{"compound": "W-Mo-Pt compound WMoPt₄", "space_group": "No. 123", "system": "(110)-oriented surface, t_film = 7.8 Å", "method": "SCAN+rVV10", "vacuum work function [eV]": 5.23}
{"compound": "corundum-type Ti2O3", "space_group": "R-3c", "experiment": "Poisson's ratio 0.303 (α-Al2O3 type, 300 K, Hill average of single-crystal constants, ultrasonic pulse), longitudinal speed of sound 8.523 km/s (α-Al2O3 type, 300 K, Hill average of single-crystal constants, ultrasonic pulse), transverse speed of sound 4.543 km/s (α-Al2O3 type, 296 K, Hill average of single-crystal constants, ultrasonic pulse), Debye temperature 674 K (corundum, calorimetric)", "method": "DFT-PBEsol", "elastic tensor component C33 [GPa]": 333.8, "elastic tensor component C44 [GPa]": 98.10, "Poisson's ratio νH in the Hill approximation": 0.329, "longitudinal acoustic velocity (polycrystalline average) [km s⁻¹]": 8.685, "polycrystalline shear wave velocity [km s⁻¹]": 4.385, "Debye temperature (elastic) [K]": 675.5}
{"compound": "Nb-V-Ir compound NbV₂Ir₅", "space_group": "No. 38", "method": "DFT-PBEsol", "D(E) averaged from about 0.4 eV below to about 0.4 eV above EF [states/eV per atom]": 0.803, "arithmetic mean of the Voigt and Reuss shear moduli [GPa]": 168.2, "Hill-averaged Young's modulus [GPa]": 429.1, "maximum zone-centre phonon frequency ω_max of the modelled cell [cm⁻¹]": 295.1, "V₃Ir₅–Nb₃Ir₅ mixing energy (Amm2 endmembers as reference) [meV per atom]": 4.553, "Poisson's ratio νH in the Hill approximation": 0.276}
{"compound": "InGa₇Te₃Se₅", "space_group": "No. 156", "system": "V_Te⁰ (site 3 of 3), relative to the pure elements, supercell of 48 atoms", "method": "r2SCAN+D3(BJ)", "defect formation enthalpy ΔHf [eV]": 0.68}
{"compound": "WMoSeTe₃", "space_group": "No. 31", "system": "nanosheet, 2L", "method": "DFT-HSE06", "computed band gap [eV]": 1.25}
{"compound": "ScPb₂BiO₆ (scandium lead bismuth oxide)", "space_group": "No. 14", "system": "(010)-oriented surface, t_film = 5.8 Å", "method": "DFT-r2SCAN", "VBM depth below vacuum [eV]": 5.46}
{"compound": "TiZrCN", "space_group": "No. 99", "system": "B_C (next to 5 Ti and 1 Zr), substitution level 1/8", "method": "DFT-r2SCAN", "ΔE_sub [eV]": 0.91}
{"compound": "W₃P (tungsten phosphide)", "space_group": "No. 5", "method": "DFT-PBEsol", "D(E) averaged from about 0.4 eV below to about 0.4 eV above EF [states/eV per atom]": 0.592}
{"compound": "KAl₂NbO₆ (potassium aluminum niobium oxide)", "space_group": "No. 15", "system": "V_Nb⁰, relative to the pure elements, supercell of 40 atoms", "method": "DFT-r2SCAN", "defect formation enthalpy ΔHf [eV]": 16.20}
{"compound": "RbCrSe₂ (rubidium chromium selenide)", "space_group": "No. 166", "system": "(112̄0)-oriented surface, t_film = 7.6 Å", "method": "DFT-r2SCAN", "net spin moment [μB per atom]": 0.75}
{"compound": "Cu2ZrS3", "space_group": "C2/m", "system": "(001) surface, 12.8 Å film", "method": "PET-MAD-S 1.6 (machine-learned potential)", "specific surface energy [J m⁻²]": 0.45}
{"compound": "1T-SiTe₂", "system": "Sb_Te, substitution level 1/36", "method": "r2SCAN+D3(BJ)", "remark": "doubtful", "D(E) averaged from about 0.4 eV below to about 0.4 eV above EF [states/eV per atom]": 0.361}
{"compound": "Ga2AlN3", "space_group": "Pm", "experiment": "Ga2AlN3 (alloy, P63mc): band gap 4.09 eV (film, photoluminescence peak)", "method": "LAK", "computed max. energy gap near EF [eV]": 3.290, "computed energy of the lowest unoccupied state relative to the highest occupied state [eV]": 3.290}
{"compound": "CrNiN₂ (chromium nickel nitride)", "space_group": "No. 122", "system": "(110)-oriented surface, t_film = 4.5 Å", "method": "DFT-PBEsol", "computed band gap [eV]": 0.00}
{"compound": "Ta-Ru compound Ta₈Ru", "space_group": "No. 139", "method": "DFT-r2SCAN", "D(E) averaged from about 0.2 eV below to about 0.2 eV above EF [states/eV per atom]": 0.914}
{"compound": "Ba₂CdZnO₂S₂(112̄0)", "space_group": "No. 156", "system": "t_film = 6.1 Å", "method": "DFT-PBEsol", "specific surface energy [J m⁻²]": 0.53}
{"compound": "6R-TaSe2", "space_group": "R3m", "system": "Bi substituting for Se (site 1 of 4), 1 in 16", "method": "r2SCAN+D3(BJ)", "ΔE_sub [eV]": 1.88}
{"compound": "Cs₂SeTeS", "space_group": "No. 9", "method": "DFT-PBEsol", "computed band gap [eV]": 0.63}
{"compound": "TaMo3C4", "space_group": "Pm-3m", "method": "DFT-HSE06", "remark": "doubtful: it includes the strain energy of another functional's geometry", "TaC–MoC mixing energy (Fm3̄m endmembers as reference) [meV per atom]": 1.922}
{"compound": "KAsSe2", "space_group": "Cc", "system": "S substituting for Se (site 2 of 4), 1 in 16", "method": "DFT-HSE06", "computed max. energy gap near EF [eV]": 2.344, "computed energy of the lowest unoccupied state relative to the highest occupied state [eV]": 2.344}
{"compound": "Ti₃Ni₄Ge₂Si₂", "space_group": "No. 12", "system": "Pd_Ni, substitution level 1/12", "method": "AM05", "remark": "doubtful: it includes the strain energy of another functional's geometry", "ΔE_sub [eV]": 0.37}
{"compound": "Y₃AsS₂(101̄0)", "space_group": "No. 164", "system": "t_film = 6.8 Å", "method": "DFT-r2SCAN", "computed band gap [eV]": 0.00}
{"compound": "Ti-Co-Ni-Zn compound Ti₆Co₅Ni₃Zn₂", "space_group": "No. 6", "method": "DFT-PBEsol", "net spin moment [μB per atom]": 0.05}
{"compound": "RuIrCo3", "system": "(010) film, about 7 Å thick (on the ordered crystal's own axes)", "method": "optPBE-vdW", "net spin moment [μB per atom]": 0.67}
{"compound": "Ag₂FeGeSe₄", "space_group": "No. 6", "system": "Al_Ge, substitution level 1/4", "method": "DFT-PBEsol", "remark": "doubtful: it relaxed to a cell whose proportions differ from the given one's by over 8%", "total spin moment per cell [Bohr magnetons]": 0.052, "largest single-site spin moment (m_max) [Bohr magnetons]": 3.136}
{"compound": "Hf₄TiSSe₉", "space_group": "No. 8", "system": "nanosheet, number of layers: 1", "method": "r2SCAN+D3(BJ)", "enthalpy of formation [eV/atom]": -1.44}
{"compound": "Al₂SbBi", "space_group": "No. 122", "method": "SevenNet-l3i5 (machine-learned potential)", "enthalpy of formation [eV/atom]": -0.04}
{"compound": "Nb₅PdSe₈ (niobium palladium selenide)", "space_group": "No. 6", "system": "middle one of the dopant pairs", "method": "DFT-HSE06", "D(E) averaged from about 0.4 eV below to about 0.4 eV above EF [states/eV per atom]": 0.294}
{"compound": "LaAuO₃ (lanthanum gold oxide)", "space_group": "No. 11", "experiment": "LaAuO3 (Pbcm): volume 15.02 Å³/atom (diffraction)", "method": "DFT-HSE06", "volume [Å³/atom]": 15.7}
{"compound": "Mg-Au-Bi compound Mg₆AuBi₂", "space_group": "No. 189", "system": "Mg_Bi⁰, 27-atom supercell", "method": "SCAN", "D(E) averaged from about 0.4 eV below to about 0.4 eV above EF [states/eV per atom]": 0.291}
{"compound": "Sc-Zn-Ga compound ScZn₂Ga₂", "space_group": "No. 139", "system": "(100)-oriented surface, t_film = 5.9 Å", "method": "DFT-r2SCAN", "computed band gap [eV]": 0.00}
{"compound": "Zr-Pt-Zn compound ZrPt₆Zn₅", "space_group": "No. 65", "system": "(010)-oriented surface, t_film = 18.0 Å", "method": "vdW-DF2", "D(E) averaged from about 0.2 eV below to about 0.2 eV above EF [states/eV per atom]": 0.424}